Computed values

When diamond cubic Si in Fd-3m is calculated with r2SCAN meta-GGA (remark: without LO-TO splitting), the top zone-centre optical mode is 518 1/cm. In the lab, it shows a highest zone-centre phonon of 520 cm⁻¹ (diamond cubic, single crystal, micro-Raman).

We ran r2SCAN+D3(BJ) on Li5YO4 in C2/m and found that its effective mass of electrons is 0.72 m_e.

When NbV$_{2}$Zn$_{3}$ in C2/m (fixed NbV$_{2}$Al$_{3}$ cell) is calculated with DFT (PBEsol), the calculated energy band gap is 0.00 eV.

We ran DFT (PBEsol) on Ca$_{2}$Cl$_{3}$F in Pmn2$_{1}$ and found that its bulk modulus K is 31 GPa.

We ran DFT (PBEsol) on CdHg$_{2}$Se$_{5}$Zn$_{2}$ in R3m and found that its single-crystal elastic constant C44 is 15.62 GPa, its ν$_{VRH}$ is 0.354, its longitudinal wave velocity of the polycrystalline aggregate is 3.445 km s⁻¹, its transverse elastic wave velocity in the polycrystal is 1.639 km s⁻¹ and its Debye characteristic temperature from elastic data is 185.2 K.

We ran r2SCAN+rVV10 on BrClInO$_{2}$Sc in Pmm2 and found that its calculated energy band gap is 3.13 eV.

We ran r2SCAN meta-GGA on Li6YLuSb4 in C2/m and found that its formation energy from the elements is -0.95 eV atom⁻¹.

We ran HSE06 hybrid DFT on double perovskite Ba$_{2}$NbO$_{6}$Sc and found that its lattice constant a is 8.213 Å, its density ρ is 6.096 g/cm3 and its mean nearest-neighbour (NN) spacing is 2.185 Å. Measurements on it find a = 8.234 Å (X-ray powder diffraction).

We ran r2SCAN+D3(BJ) on diantimony trisulfide (Sb$_{2}$S$_{3}$) in P2$_{1}$/c and found that its lowest optical phonon frequency at Γ (imaginary shown as negative) is 28.58 1/cm.

When Hg$_{3}$MgSSe$_{2}$Te in Cm (+2.4% equibiaxial strain in (100), other strain components zero) is calculated with r2SCAN meta-GGA, the mean nearest-neighbour (NN) spacing is 2.622 Å, the minimum first-shell distance around Te is 2.828 Å and the maximum first-shell bond length around tellurium is 2.849 Å.

When YCu3Sb2 in P-3m1 is calculated with PET-OMAD-S (machine-learned potential) (remark: doubtful: the cell is unstable against strain in DFT), the single-crystal elastic constant C11 is 150.4 GPa, the single-crystal elastic constant C12 is 82.99 GPa, the single-crystal elastic constant C13 is 60.79 GPa, the single-crystal elastic constant C33 is 107.6 GPa and the single-crystal elastic constant C44 is -29.07 GPa.

We ran DFT (PBEsol) on Mo3Cr in Immm (+2% biaxial strain in the (001) plane) (remark: without LO-TO splitting) and found that its top zone-centre optical mode is 285 1/cm.

We ran HSEsol on HfIn$_{2}$Zr$_{3}$ in P$\bar{3}$m1 and found that its calculated energy band gap is 0.00 eV.

When Al$_{3}$As$_{6}$Ga$_{4}$P in R3m (+3% [0001] uniaxial strain) is calculated with DFT (PBEsol), the energy relative to the unstrained structure is 8.053 meV atom⁻¹ and the uniaxial stress σ (positive in tension) is 3.833 GPa.

We ran SevenNet-0 (machine-learned potential) on Ag$_{2}$AuSc in P4mm and found that its formation energy from the elements is -0.43 eV atom⁻¹.

We ran DFT-LDA on IrNi5 in Cmmm and found that its electronic density of states near the Fermi level (within about 0.2 eV) is 1.950 states/eV per atom, its spin polarisation in the vicinity of the Fermi level is -21.24 % and its maximum local spin moment is 0.426 μ_B.